Crystal; Symmetry; System; Method; Result; measured
MgAcGeBr; R-3m; at 1.5 GPa; r²SCAN+D3(BJ)-ATM; computed lowest direct bandgap 1.282 eV; -
Ga2Te5; I4/m; -; PBEsol; atomic volume 30.2 Å³/atom; -
RbScO2; #129; -; PET-OMAD-S (machine-learned potential); "Voigt–Reuss–Hill shear modulus 31.56 GPa; Young's modulus E in the Hill approximation 80.76 GPa; C11 111.8 GPa; C12 59.97 GPa; C13 37.20 GPa; C33 76.23 GPa"; -
Mg4PdAl; #97; -; r2SCAN; E_form -0.31 eV/atom; -
NaCuC2; #123; -2% (110) biaxial strain; PBEsol; "E_strained − E_unstrained 11.62 meV/atom; mean in-plane stress σ_∥ (positive = tensile) -5.770 GPa"; -
InSbS3; #36; -; r²SCAN+D3(BJ); E_form -0.56 eV/atom; -
NiAs-type TiSe; #194; +1% (11-20) biaxial strain; HISS; atomic volume 16.6 Å³/atom; unstrained TiSe (P63/mmc): volume = 17.06 Å³/atom (diffraction)
ScTiS; #129; -; WC; "mean density of states in a window of roughly ±0.2 eV centred on E_F 0.845 states/eV per atom; spin polarization around the Fermi energy -37.93 %; largest local magnetic moment (spin contribution) 0.474 Bohr magnetons"; -
Ru2Ga3; #139; [100] axis strained uniaxially by -0.75%; HISS; "mean density of states in a window of roughly ±0.2 eV centred on E_F 0.227 states/eV per atom; E_strained − E_unstrained 0.665 meV/atom; stress along the uniaxial loading direction (positive for tension) -2.066 GPa"; -
Rb3WO3F3; #146; -; PBEsol; "Voigt–Reuss–Hill shear modulus 12.78 GPa; Young's modulus E in the Hill approximation 33.90 GPa; C11 55.34 GPa; C12 30.19 GPa; C13 24.81 GPa"; -
Ga5Al2P3Sb4; #160; -1.5% (0001) biaxial strain; r2SCAN; (0001) out-of-plane strain 0.693 %; -
Be3Zn2SeTe4; #160; [11-20] axis strained uniaxially by -0.75%; PBEsol; "E_strained − E_unstrained 0.364 meV/atom; stress along the uniaxial loading direction (positive for tension) -0.673 GPa"; -